DFT results

| formula | space group | theory | result | observed |
|---|---|---|---|---|
| CaIrO3 | P21/c, no. 14 | DFT (r2SCAN) | volume 11.9 Å³ per atom | CaIrO3 (Cmcm): volume = 11.30 Å³/atom (100 K, diffraction) |
| BaSnSeS | P21/c, no. 14 | hybrid DFT (HSE06) | calculated minimum direct band gap 2.07 eV; calculated fundamental gap including spin–orbit effects 2.05 eV | - |
| SnO(SO4) | Pnna, no. 52 | hybrid DFT (HSE06) | net magnetic moment μ 0.00 Bohr magnetons per atom | - |
| Sc5Zr7Ni8Cu4Sn12 | Cm, no. 8 | DFT (r2SCAN) | formation energy per atom -0.69 eV atom⁻¹ | - |